When scandium titanium oxide (Sc$_2$Ti$_5$O$_{13}$) (C2/c) is calculated with DFT (r2SCAN), the volume is 10.7 Å³ per atom.

We ran DFT (r2SCAN) on yttrium gallium aluminum silicide (YGaAlSi) (Cmcm) and found that its volume is 18.9 Å³ per atom.

When NiAl (Pm-3m) is measured, the volume is 11.96 Å³/atom (diffraction). When β-NiAl is calculated with DFT (r2SCAN), the volume is 11.7 Å³ per atom.

When BeAl$_2$GeN$_4$ (I-4) is calculated with DFT (r2SCAN), the volume is 9.9 Å³ per atom.